cubic CaF2 (Fm-3m) was studied in r2SCAN+rVV10, where its density equals 3.27 g/cm³, its energy above competing phases equals -1353 meV/atom and its cohesive energy equals 5.61 eV/atom. Experimentally, it has a density of 3.18 g/cm³ (cubic, 293 K) and a cohesive energy of 5.35 eV per atom.
Y4MgGa12 (Im-3m) was studied in r2SCAN+rVV10, quasi-harmonic to first order, where its mean linear thermal expansion at 300 K by r2SCAN equals 15.5 10⁻⁶/K, its mean linear thermal expansion from 300 to 1000 K by r2SCAN equals 16.1 10⁻⁶/K, its mean Grüneisen parameter at 300 K by r2SCAN equals 1.69 and its thermal pressure coefficient at 300 K by r2SCAN equals 3.52 MPa/K.
perovskite IrSrO3 (Pnma) was studied in PBEsol, where its shear modulus equals 56 GPa and its Young's modulus equals 154 GPa.
orthorhombic RbNb3O12Te2 (Pbcm) was studied in r2SCAN, where its bulk modulus equals 70 GPa.
Na2SeO3 (P-3) (no spin) was studied in r2SCAN, where its energy of formation equals -1.56 eV/atom. As measured, Na2SeO3 (P21/c) has a formation enthalpy of -959.62 kJ/mol, or -1.6576 eV/atom (single crystal, 298.15 K, solution calorimetry).
Within band alignment in G0W0 (on r2SCAN's bands), the (20-1) facet of monoclinic Bi2AsS2 (C2/m) is found to have an ionisation energy by G0W0 at the most stable face of 4.69 eV and an electron affinity by G0W0 of 3.96 eV.
Within the study of doping limits (r2SCAN+rVV10, against HSE06's band edges), Ba2BiInSe5 (Cmc21) is found to have a n-type doping limit below the conduction-band bottom of 0.04 eV.
Within r2SCAN, the (10-12) facet of trigonal RbP3O8 (P-3) is found to have a surface energy of 0.49 J/m2.
monoclinic TbSrF5 (P2_1/c) was studied in HSE06 (remark: 4f levels left out), where its calculated band gap equals 9.52 eV.
Within r2SCAN+rVV10, the (110) facet of cubic Sc4Sb3 (I-43d) is found to have a work function of 3.29 eV.
Within the study of a defect (r2SCAN, against HSE06's band edges), In_Hg in orthorhombic ordered Hg0.25Zn0.75O (Pmn2_1) is found to have a defect's formation energy in mid-gap, under the growth that favours it of -0.68 eV and a defect's formation energy in mid-gap on its cheapest site, under the growth that favours it of -0.68 eV.
Within HSE06, hexagonal LaSeF (P6_3/mmc) is found to have a calculated least direct gap of 2.63 eV and a calculated band gap with spin-orbit coupling of 2.47 eV. Measurements on it find a band gap of 2.81 eV (powder, diffuse reflectance).
Within r2SCAN, the (001) facet of orthorhombic Sn3RbAs3 (Pnma) (remark: on (001), C next to Rb, O to Rb and Sn) is found to have a barrier to splitting adsorbed CO2 in r2SCAN of 1.24 eV, a barrier to splitting gaseous CO2 in r2SCAN of 1 eV, an energy of CO2's fragments side by side in r2SCAN of 0.69 eV and a transition-state energy for splitting CO2 in r2SCAN of 1.00 eV.
Within the study of a defect (r2SCAN+rVV10, against HSE06's band edges), N_O in orthorhombic Al2Sr2O5 (Ima2) is found to have a defect's formation energy in mid-gap, under the growth that favours it of 1.66 eV.
orthorhombic SbAsSe3 (Pnma) was studied in r2SCAN, where its density equals 5.35 g/cm³, its energy above competing phases equals 25 meV/atom and its cohesive energy equals 2.79 eV/atom.
K2HgO2 (I4/mmm) was studied in HSE06, where its calculated least direct gap equals 3.69 eV.
The (100) surface of Li2Te2O5 (P21/c) was studied in r2SCAN+D4, where its surface energy equals 0.18 J/m2.
Within r2SCAN, orthorhombic Ti2Ge3 (Cmce) is found to have a density of 6.21 g/cm³, an energy above competing phases of 124 meV/atom, a cohesive energy of 4.61 eV/atom and a states at Fermi level of 0.43 per eV per atom.
Within a fit to the RPA's screening (on r2SCAN's bands), tetragonal ordered MgSe0.5S0.5 (P-4m2) is found to have an inverse range of the screening of 1.16 Å⁻¹.
Pa3Mn2Al3 (Cmcm) was studied in r2SCAN, where its net moment equals 0.48 μB/atom.
Within r2SCAN, the (210) facet of double perovskite InNaCs2F6 is found to have a surface energy of 0.45 J/m2.
Within r2SCAN+rVV10, without spin-orbit coupling, averaged at 300 K, over all directions, GdBiTe3 (R3m) is found to have a mean hole mass of 0.67 mₑ.
cubic Re (Fm-3m) was studied in r2SCAN, where its volume equals 14.8 Å³/atom. When Re (P63/mmc) is measured, the volume is 14.71 Å³/atom (diffraction).
The (10-10) surface of Zr5Te6 (P-3m1) was studied in RPBE, where its adsorption energy of H by RPBE equals -0.45 eV.